Dy2AlGe2 (P4/mbm): calculated and measured properties

### Volume
| source | value | notes |
|---|---|---|
| r2SCAN | 20.81 Å³/atom | calculated |
| PBE | 21.25 Å³/atom | calculated |
| experiment | 21.14 Å³/atom | 295 K, diffraction |